First-principles data

[DFT-PBEsol] YNbSe4 [C2/c], under biaxial strain of +1.5% in the (100) plane: V/N = 24 Å³/atom
[DFT-PBEsol] CsSe3 [P-1], +2.4% [001] uniaxial strain: V/N = 34 Å³/atom
[DFT (r2SCAN)] Pt6Cu8SnPb [P-1], under biaxial strain of -0.5% in the (001) plane: V/N = 14 Å³/atom
[Stillinger-Weber (force field)] Hg3SeTe2 [I-4m2]: V/N = 32 Å³/atom
[rVV10] C10H5ClS3 [P-1]: V/N = 13 Å³/atom
[GFN1-xTB (tight binding)] Ga2SiO5 [Pnma], under an applied pressure of 9 GPa: V/N = 11 Å³/atom
[MACE-MPA-0 (machine-learned potential)] ordered TiIn0.5Al0.5 [P4/mmm], under biaxial strain of +1.6% in the (100) plane: V/N = 18 Å³/atom
[DFT-PBEsol] ordered HfSn0.5Ge0.5O4 [Immm]: V/N = 12 Å³/atom
[DFT (r2SCAN)] Sr2SnTe3 [P-3m1]: V/N = 36 Å³/atom
[DFT-PBEsol] vanadium monotelluride (VTe) [Cmcm]: V/N = 21 Å³/atom [measured: VTe (P63/mmc): volume 20.61 Å³/atom (diffraction)]
[r2SCAN+rVV10+SOC] CsCuF6 [R-3]: V/N = 16 Å³/atom
[PET-MAD-S 1.6 (machine-learned potential)] In2Cu2BiSb [P-4m2]: V/N = 23 Å³/atom
[DFT (LDA)] ReNiSn [F-43m] (remark: doubtful): V/N = 16 Å³/atom
[MACE-MPA-0 (machine-learned potential)] HgZn2SeTe2 [C222]: V/N = 27 Å³/atom
[MACE-MPA-0 (machine-learned potential)] ilmenite-type nickel titanium trioxide: V/N = 10 Å³/atom [measured: volume 10.11 Å³/atom (diffraction)]
[vdW-DF2] B2 caesium bromide, under biaxial strain of -2.4% in the (110) plane: V/N = 42 Å³/atom
[HISS] W4Ag [I4/m]: V/N = 16 Å³/atom
[DFT (r2SCAN)] RbZn2I5 [C2]: V/N = 42 Å³/atom
[DFT-PBEsol] YGeTaO6 [P312], under biaxial strain of -2% in the (0001) plane: V/N = 12 Å³/atom
[mBEEF] InGa3BAs5 [R3m], under an applied pressure of 6 GPa: V/N = 21 Å³/atom
[DFT (r2SCAN)] K4CuBr5 [R3m]: V/N = 42 Å³/atom
[MACE-MPA-0 (machine-learned potential)] Ti2N2Te [P-3m1]: V/N = 14 Å³/atom
[OFR2] LaOs2Hg2C [P4/mmm]: V/N = 18 Å³/atom
[DFT (r2SCAN)] ordered Mg0.5Zn0.5Sc2Se4 [F-43m]: V/N = 24 Å³/atom
[rev-vdW-DF2] ordered Sn0.5Ge0.5Se [P21/c]: V/N = 25 Å³/atom
[DFT (r2SCAN)] ZrRuCoIn [F-43m]: V/N = 16 Å³/atom
[optPBE-vdW] TaMo8 [I4/mmm], +1% biaxial strain in the (100) plane: V/N = 16 Å³/atom
[DFT-PBEsol] ordered Zn0.8Cd0.2S0.6Se0.4 [R3m]: V/N = 18 Å³/atom
[r2SCAN+D3(BJ)-ATM] Al3Mo2Cu [P4/mmm]: V/N = 15 Å³/atom
[MACE-MPA-0 (machine-learned potential)] tetragonal dimolybdenum boride [I4/mcm], under biaxial strain of -3% in the (100) plane: V/N = 12 Å³/atom [measured: unstrained Mo2B (I4/mcm): volume 12.15 Å³/atom (diffraction)]
[hybrid DFT (HSE06)] Mg2SnSe4 [Fd-3m]: V/N = 25 Å³/atom
[rVV10] carbon dioxide-III [Cmce], under biaxial strain of +2.25% in the (010) plane: V/N = 14 Å³/atom [measured: unstrained CO2 (Pa-3): volume 14.82 Å³/atom (150 K, diffraction)]